Li2Y5In9 (P4/nmm): theory against experiment

Volume
- expt.: 24.20 Å³/atom (293 K, diffraction)
- calculated, DFT (r2SCAN): 24.53 Å³/atom